Computed values

| crystal | symmetry | case | observed | functional | remark | result |
|---|---|---|---|---|---|---|
| monoclinic C₄H₄N₈ | P2₁/c, #14 | under an applied pressure of 1 GPa | C4H4N8 (P21/c): a = 7.488, b = 5.266 Å (single crystal, 93 K, single-crystal X-ray diffraction, on the paper's own axes) | HSE06+D3 | - | cell parameter a 7.326 Å; unit-cell parameter b 5.203 Å; unit cell dimension c 9.177 Å; theoretical density 1.731 g/cm³; average nearest-neighbour interatomic distance 1.182 Å; shortest H–neighbor distance in the first coordination shell 1.073 Å |
| trigonal ZrMoSi₂C₄ | P3m1, #156 | - | - | r²SCAN | doubtful: the cell is unstable against strain in DFT | single-crystal elastic constant C11 320.2 GPa; single-crystal elastic constant C12 118.0 GPa; single-crystal elastic constant C13 120.2 GPa; single-crystal elastic constant C33 362.1 GPa; single-crystal elastic constant C44 -8.36 GPa |